Task: estimate the r²SCAN result for the (110) surface of TlInF3 (C2/m) (4.2 Å thick film).
Answer: electron affinity 3.03 eV

Measurements on undoped CaTiO3 (Pnma) find a band gap of 3.2 eV (powder, 295 K, UV-vis absorption).
Task: estimate the HSE06 result for a neutral Ca-on-Ti antisite (CaTi) in CaTiO3 (R-3) (40 atoms per supercell).
Answer: calculated widest gap near the Fermi level 2.815 eV, calculated gap between filled and empty levels 2.353 eV, net spin moment of the cell 2 μB and largest spin moment on one atom 0.536 μB

Task: estimate the MACE-MPA-0 (machine-learned potential) result for a neutral O vacancy (VO) (next to 2 Nb) in LiBa3Nb2O9 (P-3m1) (vs. pure elements, 45 atoms/cell).
Answer: formation energy 0.04 eV

Task: estimate the PET-MAD-S 1.6 (machine-learned potential) result for HgZn2Te3 (I-4m2).
Answer: lowest optical phonon at the zone centre (negative if imaginary) 32.58 cm⁻¹

Q: What does PBEsol give for the (001) surface of ordered Si0.5Sn0.5 (P4322) (film thickness: 8.9 Å, termination: H)?
A: The electron affinity is 3.68 eV.

Q: What does r²SCAN give for a neutral Ba self-interstitial (Ba_i) in Ba8SrPt4 (P-1) (26 atoms per supercell)?
A: The largest shift of a host atom is 2.143 Å.

Task: estimate the r²SCAN result for RbPS3 (Immm).
Answer: volume 28.3 Å³/atom

Q: What does PBEsol give for Cs4RuO4 (C2/m)?
A: The bulk modulus is 26 GPa.

Q: What does PET-OMat-S (machine-learned potential) give for Mo2Ru5 (R-3m)?
A: The shear modulus (Hill average) is 128.2 GPa, the Young's modulus (Hill average) is 332.8 GPa, the elastic constant C11 is 469.6 GPa, the elastic constant C12 is 193.9 GPa, the elastic constant C13 is 157.3 GPa and the elastic constant C33 is 514.6 GPa.

Q: What does PET-OMat-S (machine-learned potential) give for Zn2Cd2STe3 (Cmm2)?
A: The volume is 30.2 Å³/atom.

Task: estimate the HSE06 result for Zr substituting for In in rock-salt InAs (Fm-3m) (1 in 16).
Answer: density of states within about 0.4 eV of the Fermi level 0.409 states/eV per atom

Q: What does SevenNet-0 (machine-learned potential) give for the (100) surface of SrAu2P (I-4m2) (4.3 Å thick film)?
A: The surface energy is 0.56 J/m2.

Q: What does MS-PBEl give for N substituting for S in Li4SSe (P4/mmm) (1 in 4)?
A: The net spin moment of the cell is 1 μB and the largest spin moment on one atom is 0.546 μB.

Task: estimate the HSE06 result for Br at the Cl position (BrCl) in a sheet of ScOCl (1 in every 8 substituted).
Answer: ionization energy 8.77 eV

Task: estimate the revTPSS result for the (110) surface of AgBO2 (I-42d) (14.8 Å thick film).
Answer: calculated band gap 1.31 eV

Q: What does HSE06 give for a neutral Se self-interstitial (Se_i) in ordered Cd0.6Hg0.4Se (Cm) (vs. pure elements, 30 atoms/cell)?
A: The formation energy is 1.54 eV.